DFT results

| Formula | Symmetry | Functional | Formation energy [eV atom⁻¹] | experiment |
|---|---|---|---|---|
| rock-salt potassium bromide | Fm$\bar{3}$m | vdW-DF-cx | -1.80 | formation enthalpy -392.1 kJ/mol (298 K, thermochemical tables) |
| CaGa2SiO6 | P21 | DFT (r2SCAN) | -2.59 | - |
| tetragonal YZrN$_2$ | P4/mmm | DFT (r2SCAN) | -1.92 | - |
| monoclinic LaSbO$_2$Cl$_2$ | Cm | DFT (r2SCAN) | -2.39 | - |
| orthorhombic In$_2$Bi | Imma | DFT (r2SCAN) | 0.05 | - |
| PON | I212121 | r2SCAN+rVV10 | -1.32 | PON (alloy, I-42d): formation enthalpy -371.7 kJ/mol (298 K, high-temperature solution calorimetry in sodium molybdate melt) |
| AcBi2O4Br | P4/mmm | DFT (r2SCAN) | -2.09 | - |
| tetragonal LiSrAuSbAs | P4/nmm | DFT (PBE) | -0.71 | - |
| monoclinic Cd$_2$AsCl$_2$ | C2/m | r2SCAN+rVV10 | -0.87 | - |
| rhombohedral AlRhO$_3$ | R3m | DFT (r2SCAN) | -2.10 | - |
| monoclinic Mg$_3$Ir$_2$H$_5$ | Cm | DFT (r2SCAN) | -0.44 | - |
| TiTaB | Cmcm | DFT (r2SCAN) | -0.54 | - |
| LiSn2As3O12 | Cmm2 | r2SCAN+rVV10 | -1.55 | - |
| trigonal WRu$_2$B$_5$ | P3m1 | DFT (r2SCAN) | -0.30 | - |
| monoclinic Ca$_2$HfTiO$_6$ | P2$_1$/c | DFT (r2SCAN) | -3.54 | - |
| tetragonal Sc$_2$Ru | I4/mmm | DFT (PBEsol) | -0.45 | - |
| RbNaI2 | R-3m | r2SCAN+rVV10 | -1.57 | - |
| tetragonal Li$_2$BiInSe$_4$ | I$\bar{4}$m2 | r2SCAN+rVV10 | -0.86 | - |
| tetragonal PbZr(AsO$_4$)$_2$ | I$\bar{4}$ | DFT (r2SCAN) | -1.90 | - |
| tetragonal CaMgPb$_2$ | P4/mmm | DFT (PBEsol) | -0.36 | - |
| hexagonal Na$_3$TeF | P6$_3$/mmc | DFT (r2SCAN) | -1.84 | - |
| rhombohedral NaSbP$_2$Se$_6$ | R3 | r2SCAN+rVV10 | -0.40 | - |
| hexagonal NaPd$_3$Sn$_2$ | P6mm | DFT (r2SCAN) | -0.48 | - |
| monoclinic CaZnF$_4$ | C2/c | r2SCAN+rVV10 | -3.44 | - |